DFT results

* ordered Hf0.25Zr0.75 in Pm-3m, #221: DFT (r2SCAN) D_calc 8.12 g/cm^3, energy above the convex hull of competing phases 99 meV/atom, cohesive energy 5.78 eV atom⁻¹, N(E_F) 1.41 per eV per atom
* KBeP in P4/nmm, #129: hybrid DFT (HSE06) theoretical band gap 1.82 eV
* 3R-tungsten(IV) selenide: r2SCAN+D4 D_calc 9.06 g/cm^3, energy above the convex hull of competing phases -615 meV/atom; vs experiment: WSe2 (hexagonal, P63/mmc): density 9.2 g/cm³ (298 K)
* Cs2SiF6 in Fm-3m: DFT (r2SCAN) cell volume per atom 19.5 A^3/atom; vs experiment: volume 19.52 Å³/atom (diffraction)
* Lu2O2Te in I4/mmm, #139: r2SCAN, of the electrons alone, at long wavelengths refraction index 2.580, birefringence Δn 0.347
* Cu9Ga13S24 in P-4, #81: HSE06+D3 theoretical band gap 1.78 eV
* CuZn in P213, #198: DFT-PBEsol magnetic moment 0.00 μB/atom
* Lu5YCu4 in P4/mmm: DFT (r2SCAN) D_calc 9.42 g/cm^3, energy above the convex hull of competing phases 26 meV/atom, cohesive energy 4.33 eV atom⁻¹, N(E_F) 0.67 per eV per atom
* ferroelectric LiNbO3 in R3c: r2SCAN+rVV10 E_form -2.83 eV atom⁻¹; vs experiment: formation enthalpy -1338 kJ/mol
* Ba2WO5 in P4mm: DFT (r2SCAN) magnetic moment 0.00 μB/atom
* LiBaInAs2 in Cmc21, #36: hybrid DFT (HSE06) theoretical direct band gap 0.95 eV, D_calc 5.11 g/cm^3
* SrS4O13 in C2/c, #15: hybrid DFT (HSE06) theoretical band gap 6.99 eV
* NaIr2Si2 in I4/mmm, #139: isotropic Eliashberg theory in r2SCAN superconducting critical temperature T_c (isotropic Migdal–Eliashberg, r2SCAN) 0.6 K
* BaAl2TeI6 in P1, #1: r2SCAN+rVV10 D_calc 3.84 g/cm^3, cohesive energy 3.15 eV atom⁻¹
* LiIO2F2 in Pnna, #52: DFT (r2SCAN) D_calc 4.17 g/cm^3, energy above the convex hull of competing phases -3 meV/atom, cohesive energy 3.23 eV atom⁻¹
* potassium tricyanomethide in Pmmn, #59: DFT (r2SCAN) D_calc 1.47 g/cm^3, energy above the convex hull of competing phases 315 meV/atom, cohesive energy 5.59 eV atom⁻¹
* cubic spinel zinc gallium oxide: a calculation of effective masses (r2SCAN on HSE06's structure, without spin-orbit coupling) r²SCAN mean hole effective mass m_h* 2.07 m₀, electron DOS mass 0.27 m₀, effective electron mass m_n* in the direction of lowest mass 0.27 m₀, effective electron mass m_n* in the direction of largest mass 0.27 m₀, energy separation to the next conduction band at the CBM 3.62 eV, hole DOS mass 13.14 m₀
* PaRhSn in F-43m, #216: PBEsol, at 300 K with vibrations finite-temperature volume V at 300 K (DFT-PBEsol, vibrations included) 23.20 A^3/atom
* CuZrS2 in P3m1, #156: DFT (r2SCAN) magnetic moment 0.00 μB/atom
* Li3CaHg2 in P6/mmm, wavelength: 555, thickness: 10: PBEsol, from the optical spectrum free-carrier plasma frequency ω_p 5.12 eV
* orthorhombic calcium metaplumbate: DFT (r2SCAN) D_calc 7.17 g/cm^3, energy above the convex hull of competing phases 17 meV/atom, cohesive energy 4.63 eV atom⁻¹
* BaWN3 in P1, #1: DFT-PBEsol E_form -0.72 eV atom⁻¹
* HgMoO4 in C2/c: r2SCAN+D4 cell volume per atom 13.6 A^3/atom; vs experiment: volume 13.58 Å³/atom (diffraction)
* LiZn2Cl5 in P21, #4: r2SCAN+rVV10 magnetic moment 0.00 μB/atom
* brannerite-type magnesium metavanadate: r2SCAN+rVV10 theoretical band gap 2.91 eV
* Rh2Si in Pnma, #62: DFT (r2SCAN) magnetic moment 0.00 μB/atom
* LiSc(CN2)2 in P2/m, #10: PBEsol, of the electrons alone refraction index 2.213, birefringence Δn 0.919
* TiMoReAl in F-43m, #216: DFT-PBE magnetic moment 0.00 μB/atom
* InAlS3 in Cmc21: r2SCAN+rVV10 m_h* along the heaviest direction 3.34 m₀, vertical energy spacing from the valence band edge to the next band below 0.47 eV, minimum energy separation to the next conduction band for states near the CBM 0.81 eV, smallest energy separation to the next band among states near the valence band maximum 0.06 eV, splitting between the spin-up and spin-down conduction band minima 0.00 eV, depth of the highest opposite-spin valence state below the valence band maximum 0.00 eV
* KBiMo2O8 in I222: DFT (r2SCAN) E_form -2.05 eV atom⁻¹
* InGaSi2Te6 in R3, #146: r2SCAN+rVV10 magnetic moment 0.00 μB/atom
* La2RuAl3 in R-3m, #166: DFT-PBE D_calc 6.06 g/cm^3, energy above the convex hull of competing phases 53 meV/atom, cohesive energy 4.71 eV atom⁻¹, N(E_F) 0.75 per eV per atom